DFT results

crystal, symmetry, system, functional, remark, result, measured
AlO₄W, Cmmm, -3% uniaxial strain along [001], PET-OMat-S (machine-learned potential), doubtful: it relaxed to a cell whose proportions differ from the given one's by over 8%, energy difference ΔE with respect to the unstrained lattice 5.618 meV atom⁻¹; tension-positive uniaxial stress -5.526 GPa, -
skippenite (Bi₂Se₂Te), R-3m, +0.75% biaxial strain in the (0001) plane, r2SCAN+D3(BJ), -, energy difference ΔE with respect to the unstrained lattice 0.855 meV atom⁻¹; mean in-plane stress σ∥ (positive = tensile) 0.587 GPa, -
AsClSe, C2/m, at 3 GPa, DD-PBE0, -, calculated bandgap 1.42 eV, -
ordered Mg₀.₇₅Zn₀.₂₅S₀.₂₅Te₀.₇₅, R3m, -, r2SCAN+D3(BJ)-ATM, -, E_f -1.02 eV per atom, -
Zr2BTe, R-3m, -, PBEsol, -, cell volume per atom 18.9 Å3/atom, -
Se₂Te₂VW, P3m1, -, PBEsol+DMFT, -, largest lasting magnetic moment of any d shell in the paramagnetic regime 0.703 μB; maximum short-time (τ = 0) d-shell moment 1.956 μB; quasiparticle mass enhancement 1.684, -
PtV₅, Cmmm, -, r2SCAN, -, mean density of states in a window of roughly ±0.2 eV centred on EF 0.802 states/eV per atom; Hill shear modulus 76.75 GPa; Young's modulus E in the Hill approximation 206.2 GPa; Poisson's ratio from the Hill-averaged bulk and shear moduli 0.343; polycrystalline longitudinal sound velocity 5.897 km/s; vt (polycrystal) 2.880 km/s, -
Al₃Ga₂InN₆, Cm, "+3% biaxial strain in the (001) plane, other dimensions held", PET-OMAD-S+D3(BJ) (machine-learned potential), -, energy difference ΔE with respect to the unstrained lattice 27.30 meV atom⁻¹; mean in-plane stress σ∥ (positive = tensile) 12.04 GPa, -
GaI₄Li₂Na, I4/mmm, -, LDA, -, second-order elastic constant C33 52.84 GPa; second-order elastic constant C44 8.78 GPa; highest Gamma-point phonon wavenumber of the calculated cell 170.5 cm-1; Poisson's ratio from the Hill-averaged bulk and shear moduli 0.268; polycrystalline longitudinal sound velocity 3.015 km/s; vt (polycrystal) 1.697 km/s, -
zinc-blende BP, F-43m, -1.2% biaxial strain in the (111) plane, GW (G0W0 from PBE), -, calculated smallest direct gap 4.090 eV, "BP (F-43m): smallest direct gap 4.25 eV (film, photo- and electroreflectance)"
Pt₃Ta, Pm-3m, -, HSE06, without LO-TO splitting, highest Γ-point phonon frequency 163 cm-1, -
ordered SrZn₀.₇₅Hg₀.₂₅As, P1, -, HSE06, doubtful, calculated smallest direct gap 1.429 eV, -
Ga3AlSeS5, Cm, -, r2SCAN, -, calculated bandgap 1.45 eV, -
Bi₂In₅PSb₂, R3m, on the lattice of Ga5PBi2Sb2, HSE12s, -, calculated bandgap 0.00 eV, -
zirconium monotelluride, P-6m2, -1.5% uniaxial strain along [11-20], WC, -, softest optical mode frequency at q = 0 (negative if unstable) 202.0 cm-1, -
ordered Ga₀.₂Al₀.₈P₀.₈Sb₀.₂, R3m, -, TASK, -, calculated bandgap 0.78 eV, -
ordered MgSn₀.₅Ge₀.₅O₃, C2/m, -, WC, -, cell volume per atom 10.3 Å3/atom, -
Pd₂RhSn, P4/mmm, on the lattice of RhNi2Sn, r2SCAN+rVV10, -, mean density of states in a window of roughly ±0.2 eV centred on EF 0.758 states/eV per atom; Fermi velocity averaged over the Fermi surface 3.567 10⁵ m/s, -
ordered In₀.₅Sc₀.₂₅Ga₀.₂₅N, R3m, -, PBEsol, -, "softest optical mode frequency at q = 0 (negative if unstable) 90.95 cm-1; Tr(κL)/3 at 300 K 3.908 W/m-K; κL (⊥ c, 300 K) 4.375 W/m-K; directionally averaged lattice thermal conductivity at 300 K without isotope scattering 3.914 W/m-K", -
Hf₂SSe₅Zr, P3m1, -, LDA, -, calculated smallest direct gap 1.030 eV, -
Fe₄Nb₃Sb₄V, P-43m, -, PET-OMat-S (machine-learned potential), -, vt (polycrystal) 3.139 km/s; θD from the mean sound velocity 402.4 K, -
HfPt6Si4, P-6m2, -, HSE06, without LO-TO splitting, highest Γ-point phonon frequency 461 cm-1, -
Cu₂NSr₄, I4/mmm, -, r2SCAN+SOC, -, E_f -0.17 eV per atom, -
scheelite-type barium molybdate(VI), I4₁/a, +0.8% uniaxial strain along [100], PBEsol, -, low-frequency dielectric constant 10.2, "unstrained BaMoO4 (I41/a): static permittivity 9.3 (ceramic, microwave frequency)"